Calculated properties

VCl2 in C2/m (shear strain of +1.5% between the [010] and [001] directions) was studied in HSE06+D3(BJ), where its net spin moment equals 0.0 μ_B/atom.

MgCdHgSeTe2 in P1 was studied in PBEsol0, where its highest Gamma-point phonon wavenumber of the calculated cell equals 275.1 1/cm.

Ca4ClF3At4 in I-42m was studied in HSE06+D3, where its highest Gamma-point phonon wavenumber of the calculated cell equals 313.6 1/cm.

Co4Ni in Immm (+2.4% biaxial strain parallel to (100)) was studied in LDA, where its net spin moment equals 1.4 μ_B/atom.

SnSi3Ge6 in Cm (at 4 GPa) was studied in PET-OMat-S (machine-learned potential) (remark: without LO-TO splitting), where its highest Γ-point phonon frequency equals 408 1/cm.

Sr2Sb2O2S3 in C2/m was studied in PBEsol+D3, where its computed band gap equals 0.9 eV. In the lab, Sr2Sb2O2S3 (P21/c) shows a band gap of 2.44 eV (powder, diffuse reflectance).

PbB2ZrS5O in P1 was studied in PBEsol (remark: doubtful), where its hole conductivity effective mass (directional harmonic mean) equals 0.870 m₀.

Within rev-vdW-DF2, Ga3AlN4 in R3m (-1.6% uniaxial strain along [11-20]) is found to have a computed min. direct gap of 2.052 eV. In experiments on Ga3AlN4 (alloy, P63mc), the band gap is 3.95 eV (film, 106 nm, 300 K, spectroscopic ellipsometry).

Within PBEsol, GeSiO4 in I41md (+2% uniaxial strain along [110], other dimensions held) is found to have a total energy per atom referenced to zero strain of 3.522 meV/atom and a uniaxial stress σ (positive in tension) of 6.424 GPa.

Within PBEsol, Ti3Ru2In3 in P-62m is found to have a second-order elastic constant C33 of 236.0 GPa, a second-order elastic constant C44 of 54.56 GPa, a Hill-averaged Poisson ratio of 0.307, a longitudinal sound velocity vl (polycrystalline) of 5.201 km/s, a polycrystalline shear wave velocity of 2.745 km/s and a θD from the mean sound velocity of 353.9 K.

Si2S3O in C2 (+3% biaxial strain parallel to (010)) was studied in HSE06, where its lowest zone-centre optic mode frequency (negative when imaginary) equals 95.29 1/cm.

Mo2RuCu in Cmmm was studied in PBEsol, where its resistivity ρ at 300 K equals 15 micro-ohm cm.

Within r2SCAN, Sc3InB4 in Pmmm is found to have a cell length a of 3.168 Å, a b lattice parameter of 3.570 Å, a length of lattice vector c of 9.116 Å, a volumetric mass density of 4.718 g/cm³ and an average nearest-neighbour interatomic distance of 2.184 Å.

Within r2SCAN, In3Al3P2Sb4 in P3m1 (remark: without LO-TO splitting) is found to have a highest Γ-point phonon frequency of 418 1/cm.

Within SCAN, rutile TiO2 is found to have a mean atomic volume of 10 Å³/atom. As measured, it has a volume of 10.39 Å³/atom (diffraction).

Within PBEsol, Li2CdGeSe2Te2 in Fmm2 (biaxially strained by +2% in the (010) plane, cell otherwise fixed) (remark: without LO-TO splitting) is found to have a highest Γ-point phonon frequency of 350 1/cm.